Computed values

crystal  space group  case  theory  remark  result  lab value
Na₉Li₃BiNb₃O₁₆  No. 160  neutral vacancy on the oxygen sublattice, O-rich  DFT (r2SCAN)  -  E_f 1.84 eV  -
LaMg2PN4  I-42m  -  hybrid DFT (HSE06)  -  calculated lowest direct bandgap 3.91 eV; calculated band-gap energy (incl. SOC) 3.77 eV; crystal density 4.69 g/cm³; energy above the lowest-energy combination of other phases 21 meV atom⁻¹  -
K8Hg2In5VTe16  P-42m  -  r2SCAN+rVV10  -  shear elastic modulus 13 GPa; Young's modulus E 33 GPa  -
Mg₃BiN  No. 221  (1 0 0) surface  DFT (r2SCAN)  -  surface energy γ 0.91 J/m2  -
MgPdUO₆  No. 149  -  DFT (r2SCAN)  -  incompressibility 124 GPa  -
tetragonal YC₂  No. 139  compare: mixture  DFT-PBEsol  -  PBEsol equilibrium volume 13.46 A^3/atom; PBEsol formation energy -0.219 eV/atom  volume 13.95 Å³/atom (diffraction), formation enthalpy -26 kcal/mol (298.15 K)
Pt₂₇Cu₅  No. 123  (1 0 2) surface  DFT (r2SCAN)  -  surface energy γ 1.70 J/m2  -
Ga₂S₃  No. 44  -  hybrid DFT (HSE06)  -  calculated lowest direct bandgap 2.69 eV; crystal density 3.51 g/cm³; energy above the lowest-energy combination of other phases -23 meV atom⁻¹  Ga2S3 (hexagonal): density 3.7 g/cm³; Ga2S3 (monoclinic, Cc): band gap 3.05 eV (single crystal, 300 K, thermoreflectance)
MgSc₂Ga₂O₇  No. 186  (101̄0) surface  DFT (r2SCAN)  may be polar  surface energy γ 1.72 J/m2  -
KInGe4Se8S2  I-4  -  hybrid DFT (HSE06)  -  calculated lowest direct bandgap 3.10 eV; calculated band-gap energy (incl. SOC) 2.94 eV  -
Ba₁₆CuAl₆NbSb₈S₄₀  No. 8  -  HSEsol  -  calculated band-gap energy (incl. SOC) 2.33 eV; crystal density 4.21 g/cm³; energy above the lowest-energy combination of other phases 12 meV atom⁻¹  -
Rb₂Hf₆N₉  No. 162  -  DFT (r2SCAN)  -  incompressibility 113 GPa  -